{"formula": "Ag3Sn", "sg": "Pm-3m, #221", "xc": "BLYP", "theoretical band gap [eV]": 0.00, "experimental value": "Ag3Sn (Pmmn): band gap 0 eV (a metal, no gap)"}
{"formula": "hexagonal ReB2", "sg": "P63/mmc, #194", "case": "uniaxial [1-100] strain of -2%", "xc": "LDA", "theoretical band gap [eV]": 0.00}
{"formula": "ZrSnGe4Si2O16", "sg": "Cm, #8", "xc": "LAK", "theoretical band gap [eV]": 3.17}
{"formula": "TiSi2O6", "sg": "C222, #21", "xc": "PBE", "theoretical band gap [eV]": 4.04}
{"formula": "Ga2AlN3", "sg": "P3m1, #156", "xc": "HSE06", "theoretical band gap [eV]": 3.66, "experimental value": "Ga2AlN3 (alloy, P63mc): band gap 4.09 eV (film, photoluminescence peak)"}
{"formula": "Sc4YInN6", "sg": "C2/m, #12", "xc": "r2SCAN", "theoretical band gap [eV]": 1.20}
{"formula": "PbSrZr2O6", "sg": "Amm2, #38", "xc": "WC", "theoretical band gap [eV]": 3.48}
{"formula": "NaVO2", "sg": "R-3m, #166", "case": "with the lattice vectors of NaCrO2", "xc": "rSCAN", "theoretical band gap [eV]": 0.00}